DFT results

## KYIn2I6 (R3)
DFT (r2SCAN) results
theoretical band gap: 2.83 eV

## Ba2CuO2Cl2 (I4/mmm)
rev-vdW-DF2 results
E_form: -2.30 eV/atom

## NaLi2AcBi2 (P-3m1)
DFT (PBEsol) results
Hill shear modulus: 28.08 GPa
aggregate Young's modulus Y (VRH): 66.92 GPa
elastic tensor component C11: 77.64 GPa
elastic tensor component C12: 15.10 GPa
elastic tensor component C13: 18.88 GPa

## Pt5Ni3 (Cmmm), spins ferromagnetic
DFT (r2SCAN) results
magnetic moment per atom: 0.55 μB per atom

## Ti2SnN (P63/mmc), -2% biaxial strain in the (0001) plane
DFT (r2SCAN) results
theoretical band gap: 0.00 eV

## Bi2S3 (P21/m)
WC results
theoretical direct band gap: 1.130 eV
experimental value: Bi2S3 (Pnma): smallest direct gap = 1.7 eV (electrodeposited film)

## WPt5 (P4/mmm), at 4 GPa
DFT (r2SCAN) results
volume: 15.2 Å^3/atom

## WCoNiCu (Pmmm)
HSEsol results
theoretical band gap: 0.00 eV

## PbSn4Se5 (R-3m)
PET-MAD-S 1.6 (machine-learned potential) results
elastic tensor component C44: 38.49 GPa
Poisson's ratio ν_H in the Hill approximation: 0.281
longitudinal acoustic velocity (polycrystalline average): 3.592 km s⁻¹
transverse acoustic velocity v_T in polycrystalline form: 1.982 km s⁻¹
Debye temperature (elastic): 216.9 K

## Mn2CoIn (F-43m), +1.2% biaxial strain in the (001) plane
DFT (PBEsol) results
remark: doubtful
crystallographic density D_x: 8.806 g/cm3
mean nearest-neighbor separation: 2.590 angstrom
shortest bond length from Mn to its first coordination sphere: 2.590 angstrom
d_max from Mn to its first coordination shell: 2.590 angstrom
(001) out-of-plane strain: -1.479 %

## K2Zn3Cd5P2As4 (Fmm2)
hybrid DFT (HSE06) results
theoretical direct band gap: 0.896 eV

## Sr2LuFeO6 (Fm-3m), +1% biaxial strain in the (001) plane
DFT (r2SCAN) results
remark: not the ground state
crystallographic density D_x: 6.477 g/cm3
mean nearest-neighbor separation: 2.078 angstrom
shortest bond length from Lu to its first coordination sphere: 2.132 angstrom
d_max from Lu to its first coordination shell: 2.158 angstrom
(001) out-of-plane strain: -0.540 %

## MgCd5O6 (P31m)
DFT (PBEsol) results
crystallographic density D_x: 6.168 g/cm3
mean nearest-neighbor separation: 2.096 angstrom
lattice parameter a: 6.150 angstrom
lattice constant c: 5.608 angstrom
average distance from the Mg site to its 4 nearest neighbors: 1.984 angstrom

## Mg3Y2Co2 (Cmmm)
BEEF-vdW results
volume: 21.7 Å^3/atom

## Ta4ZrC4 (I4/m)
DFT (PBEsol) results
volume: 12.4 Å^3/atom

## Ba2Nb5O9 (P4/mmm), +1% biaxial strain in the (001) plane
r²SCAN+SOC results
volume: 13.6 Å^3/atom
experimental value: unstrained Ba2Nb5O9 (P4/mmm): volume = 13.29 Å³/atom (diffraction)

## Al2O3 (P63/mmc)
hybrid DFT (HSE06) results
elastic tensor component C33: 415.0 GPa
elastic tensor component C44: 152.0 GPa
Poisson's ratio ν_H in the Hill approximation: 0.276
longitudinal acoustic velocity (polycrystalline average): 10.33 km s⁻¹
transverse acoustic velocity v_T in polycrystalline form: 5.750 km s⁻¹
Debye temperature (elastic): 916.6 K
experimental value: Al2O3 (R-3c): transverse speed of sound = 6.25 km/s (ceramic, AD995 alumina, density 3.88 g/cm3); Al2O3 (corundum, R-3c): longitudinal speed of sound = 10.84 km/s (isotropic polycrystalline average), Debye temperature = 1040 K (approximate value); Al2O3 (phase not stated): Poisson's ratio = 0.25 (reinforcement particles)

## Zr2S (P63/mmc)
HSE12s results
volume: 20.1 Å^3/atom

## WCoNi6 (P4/mmm)
PET-OMat-S (machine-learned potential) results
remark: without LO-TO splitting
top zone-centre optical mode: 257 cm^-1

## Sr5PbSe6 (P-31m), on the lattice of Sr5PbTe6
DFT (PBEsol) results
elastic tensor component C33: 60.60 GPa
elastic tensor component C44: 11.38 GPa
Poisson's ratio ν_H in the Hill approximation: 0.158
longitudinal acoustic velocity (polycrystalline average): 3.026 km s⁻¹
transverse acoustic velocity v_T in polycrystalline form: 1.928 km s⁻¹
Debye temperature (elastic): 190.6 K

## Ag4Ni4Bi (I4/mmm)
PET-OMat-S (machine-learned potential) results
E_form: 0.25 eV/atom

## B2 NiMn (Pm-3m), +1% biaxial strain in the (001) plane, other dimensions held
OFR2 results
magnetic moment per atom: 2.24 μB per atom

## BaSrMg4O6 (C2/m)
hybrid DFT (HSE06) results
theoretical band gap: 3.68 eV

## Pd2Co3In3 (P-62m)
DFT (r2SCAN) results
lattice parameter a: 6.348 angstrom
crystallographic density D_x: 9.107 g/cm3
mean nearest-neighbor separation: 2.554 angstrom

## La2AlLuO6 (Pm), +2% uniaxial strain along [001]
WC results
remark: doubtful
harmonic mean of the directional hole effective masses: 2.886 m0

## Sr3PbS4 (P4/mmm)
DFT (PBEsol) results
Debye temperature (elastic): 292.4 K

## InGaAs2 (P3m1), +1.6% biaxial strain in the (10-10) plane
PET-MAD-S 1.6 (machine-learned potential) results
E_strained − E_unstrained: 5.117 meV/atom
mean biaxial stress (tension positive): 1.911 GPa

## CaCu2Al (R-3m)
DFT (r2SCAN) results
elastic tensor component C13: 18.08 GPa
elastic tensor component C33: 88.83 GPa
elastic tensor component C44: 16.89 GPa
Poisson's ratio ν_H in the Hill approximation: 0.265
longitudinal acoustic velocity (polycrystalline average): 5.080 km s⁻¹
transverse acoustic velocity v_T in polycrystalline form: 2.873 km s⁻¹

## YGe2 (I41/amd)
r²SCAN+SOC results
density of states N(E) averaged over approximately E_F ± 0.2 eV: 0.324 states/eV per atom

## TiV3Co4Si4 (Pm)
DFT (PBEsol) results
density of states N(E) averaged over approximately E_F ± 0.4 eV: 0.776 states/eV per atom

## C8H6I4 (P-1)
rVV10 results
remark: doubtful
electron band mass: 5.07 m0

## MgTi3Fe4 (R-3m)
DFT (LDA) results
remark: doubtful: it includes the strain energy of another functional's geometry
E_form: -0.16 eV/atom